{"compound": "Ba2PtH6(110) slab", "space_group": "Cmce", "system": "slab thickness = 5.4 Å", "method": "HSE", "calculated minimum direct band gap [eV]": 2.940}
{"compound": "chalcopyrite ZnSnAs2", "space_group": "I-42d", "system": "(110) surface, 10.3 Å film", "method": "r²SCAN", "calculated minimum direct band gap [eV]": 0.679, "measured": "bulk ZnSnAs2 (I-42d): band gap = 0.7 eV (polycrystal, thermal gap from Arrhenius slope of high-temperature conductivity)"}
{"compound": "aluminum nitride(110) slab", "space_group": "F-43m", "system": "slab thickness = 4.6 Å", "method": "HSE06@PBE", "calculated minimum direct band gap [eV]": 3.421, "measured": "AlN (F-43m): smallest direct gap = 5.93 eV (film, spectroscopic ellipsometry)"}
{"compound": "alpha-lithium nitride(11-20) slab", "system": "slab thickness = 12.6 Å", "method": "HSE06@PBE", "calculated minimum direct band gap [eV]": 2.062}
{"compound": "SiGe(10-10) slab", "space_group": "R-3m", "system": "H-terminated 5.7 Å slab", "method": "HSE06@PBE", "calculated minimum direct band gap [eV]": 2.347}
{"compound": "cadmium(II) chloride", "space_group": "R-3m", "system": "isolated sheet, layer number N = 1", "method": "PBE+D3(BJ)", "calculated minimum direct band gap [eV]": 3.967, "measured": "bulk CdCl2 (R-3m): band gap = 6.4 eV (single crystal, near-normal-incidence reflectance)"}
{"compound": "wurtzite GaP", "space_group": "P63mc", "system": "(11-20) surface, 7.7 Å film", "method": "HSE06@PBE", "calculated minimum direct band gap [eV]": 2.580, "measured": "GaP (P63mc): band gap = 2.19 eV (nanostructure, film, 10 K, photoluminescence excitation)"}
{"compound": "CdBeSeTe", "space_group": "P3m1", "method": "PBE0@PBE", "calculated minimum direct band gap [eV]": 2.674}
{"compound": "1T-tin(IV) selenide", "space_group": "P-3m1", "system": "isolated sheet, thickness of 2 layers", "method": "HSE03", "calculated minimum direct band gap [eV]": 1.403, "measured": "bulk SnSe2 (CdI2 type (C6), P-3m1): smallest direct gap = 1.62 eV (direct transition, optical absorption)"}
{"compound": "CdZnCl4", "space_group": "C2/m", "method": "PBE+D3(BJ)", "calculated minimum direct band gap [eV]": 3.837}
{"compound": "SnSSe", "space_group": "C2/m", "system": "isolated sheet, layer number N = 1", "method": "PBE+D3(BJ)", "calculated minimum direct band gap [eV]": 0.962}
{"compound": "cubic cadmium(II) fluoride(111) slab", "system": "slab thickness = 12.5 Å", "method": "GGA-PBEsol", "calculated minimum direct band gap [eV]": 3.318, "measured": "bulk CdF2 (Fm-3m): smallest direct gap = 8.7 eV"}
{"compound": "CdZnO2(11-20) slab", "space_group": "R3m", "system": "slab thickness = 3.4 Å", "method": "HSE", "calculated minimum direct band gap [eV]": 3.126}
{"compound": "GeSb2S2Te2", "space_group": "R3m", "method": "HSEsol", "calculated minimum direct band gap [eV]": 0.387}
{"compound": "TiGe2O6", "space_group": "C2", "system": "(001) surface, 11.6 Å film", "method": "HSE", "calculated minimum direct band gap [eV]": 5.394}
{"compound": "Ti2SeS", "space_group": "Imm2", "system": "(100) surface, 6.7 Å film", "method": "GGA-PBE", "remark": "doubtful: the gap is so narrow that the bands may be crossed or inverted", "calculated minimum direct band gap [eV]": 0.103}
{"compound": "4H-germanium(0001) slab", "system": "H-terminated 19.7 Å slab", "method": "HSE", "calculated minimum direct band gap [eV]": 0.777}
{"compound": "HgZnSe2(11-20) slab", "space_group": "P3m1", "system": "slab thickness = 4.1 Å", "method": "HSE", "calculated minimum direct band gap [eV]": 2.885}
{"compound": "wurtzite aluminium phosphide(10-10) slab", "space_group": "P6_3mc", "system": "slab thickness = 6.7 Å", "method": "AM05", "calculated minimum direct band gap [eV]": 2.063, "measured": "bulk AlP (zincblende, F-43m): smallest direct gap = 3.62 eV (300 K, excitonic gap, photoluminescence)"}
{"compound": "GaAlO3(0001) slab", "space_group": "R-3", "system": "slab thickness = 17.9 Å", "method": "GGA-PBEsol", "calculated minimum direct band gap [eV]": 3.565, "measured": "GaAlO3 (alloy, R-3c): band gap = 6.45 eV (film, XPS energy-loss onset)"}
{"compound": "trirutile lithium hexafluorotitanate(001) slab", "system": "slab thickness = 9.1 Å", "method": "GGA-PBE", "calculated minimum direct band gap [eV]": 4.639}
{"compound": "zinc-blende CdSe", "space_group": "F-43m", "system": "(110) surface, 8.6 Å film", "method": "DFT-LDA", "calculated minimum direct band gap [eV]": 1.455, "measured": "bulk CdSe (sphalerite, F-43m): band gap = 1.7 eV (300 K, direct)"}
{"compound": "BiSbSTe2", "space_group": "R3m", "system": "isolated sheet, thickness of 2 layers", "method": "PBEsol+D3", "calculated minimum direct band gap [eV]": 0.535}
{"compound": "aluminium tantalate(001) slab", "space_group": "C2/m", "system": "slab thickness = 12.4 Å", "method": "WC", "calculated minimum direct band gap [eV]": 3.926}